DFT results

crystal  space group  case  functional  remark  result  experiment
Al₆N₅As  R3  -  SevenNet-l3i5 (machine-learned potential)  -  cell volume per atom 12 Å³/atom  -
CrMg₆  Fm3̄m  -  PBEsol  not the ground state  magnetic moment 0.5 μB per atom  -
SrB₂PbO₆  R3̄  biaxially strained by -1.5% in the (0001) plane  HSE06  -  cell volume per atom 12 Å³/atom  -
strontium digallide  P6/mmm  under uniaxial strain of +1.5% in the [11̄00] direction  MACE-MPA-0 (machine-learned potential)  -  lowest ω_opt(Γ) (< 0 if imaginary) 84.83 cm-1  -
thallium(I) selenide  P3̄m1  -  r2SCAN  -  cell volume per atom 33 Å³/atom  -
MoO3-II  P21/m  -1.5% biaxial strain in the (001) plane  HSE06  -  calculated minimum direct band gap 3.874 eV; median optical transition energy 7.098 eV  MoO3 (orthorhombic alpha-MoO3, Pnma): smallest direct gap 3.2 eV (nanostructure, diffuse reflectance spectroscopy)
M-yttrium niobate  -  +3.38% [100]/[010] shear strain  PET-MAD-S 1.6 (machine-learned potential)  -  strain energy 2.501 meV atom⁻¹; shearing stress (τ) 1.893 GPa  -
SrMg2Hg6  Immm  +3.6% biaxial strain in the (001) plane  r2SCAN  -  DOS within ~0.2 eV of EF 0.336 states/eV per atom; average in-plane stress (tensile positive) 1.511 GPa  -
CsHBr2  I4/mcm  +2.25% shear strain between [110] and [001]  r2SCAN  -  electron effective mass m* 0.38 m_e  -
HgInTeI  P3m1  +1.6% biaxial strain in the (0001) plane  rVV10  -  cell volume per atom 38 Å³/atom  -
Hf2Ni2Au  P4/mbm  -  SevenNet-l3i5 (machine-learned potential)  -  bulk modulus B 161 GPa  -
rubidium tribromide  R3̄m  -  r2SCAN0  -  calculated energy gap 4.2 eV  -
hcp copper  P6₃/mmc  -  PET-MAD-S 1.6 (machine-learned potential)  -  elastic-constant Debye temperature TD 341.1 K  Cu (phase not stated): Debye temperature 343 K (limit as T approaches 0 K)
RbLi₃S₂  C2/m  biaxially strained by +2.25% in the (100) plane, cell otherwise fixed  LDA  -  calculated minimum direct band gap 3.066 eV  -
Zr4TiMg5  P4/mmm  +2% biaxial strain in the (001) plane, other dimensions held  PET-OMAD-S (machine-learned potential)  -  strain energy 6.932 meV atom⁻¹; average in-plane stress (tensile positive) 2.581 GPa  -
Ca4Ga6O12S  I-43m  -  HSE06  -  calculated energy gap 4.2 eV  -
TiNbSi₄  F222  -  r2SCAN  -  lattice constant a 4.801 angstrom; lattice constant b 8.320 angstrom; lattice parameter c 8.584 angstrom; mass per unit volume 4.904 g/cc; average nearest-neighbor distance ⟨dNN⟩ 2.537 angstrom; shortest Nb–neighbor distance in the first coordination shell 2.585 angstrom  -
YFe3Ni2  P6/mmm  -  PBEsol  -  lattice constant a 4.814 angstrom; lattice parameter c 4.043 angstrom; mass per unit volume 7.649 g/cc; average nearest-neighbor distance ⟨dNN⟩ 2.485 angstrom  -
Al₈As₃Sb₅  R3m  R3m ordering, 12% unlike pairs  MACE-MPA-0 (machine-learned potential)  -  energy per atom referenced to the R3m-ordered phase with 25% unlike pairs -0.344 meV atom⁻¹  -
VCu  Pm3̄m  -  PET-OMat-S (machine-learned potential)  -  E_form 0.3 eV per atom  -
La₂Pd₄GeSb₃  P4̄m2  -  revTPSS  doubtful: it includes the strain energy of another functional's geometry  E_form -0.9 eV per atom  -
titanium monoselenide  P6̄m2  -  PET-OMat-S (machine-learned potential)  -  bulk modulus B 108 GPa  -
Ti₃Fe₂Pd  P4/mmm  biaxially strained by +1% in the (001) plane  MACE-MPA-0 (machine-learned potential)  -  strain energy 0.935 meV atom⁻¹; average in-plane stress (tensile positive) 1.044 GPa  -
RbScS₂  P6₃/mmc  -  HSE06  -  electron effective mass m* 0.63 m_e  -
AgCd₂GaS₄  I4̄2m  -  r2SCAN  -  electron effective mass m* 0.16 m_e  -
CuAuLi₈  I4₁/a  biaxially strained by +1% in the (001) plane, cell otherwise fixed  r2SCAN  -  DOS within ~0.4 eV of EF 0.346 states/eV per atom  -
Fr₂TiH₆  P3̄m1  -  PBEsol  doubtful  electron effective mass m* 1.52 m_e  -
Sn₂HfO₄  P4₂/mbc  -  PBEsol  -  E_form -2.2 eV per atom  -
Zr₂TiCo₂Si₃  Cmc2₁  -  HSE06  -  calculated energy gap 0.0 eV  -
YTaN₂O  Pmc2₁  -  MACE-MPA-0 (machine-learned potential)  without LO-TO splitting  top zone-centre optical mode 737 cm-1  -
Y4CuSeS2  P2/m  -  TM  -  E_form -1.6 eV per atom  -
Nb₂SSeTe₂  P3m1  -  PBEsol+DMFT  -  long-time d-shell moment in the paramagnet (maximum over sites) 0.304 μB; max. instantaneous d moment 1.754 μB; quasiparticle mass renormalisation 1.162  -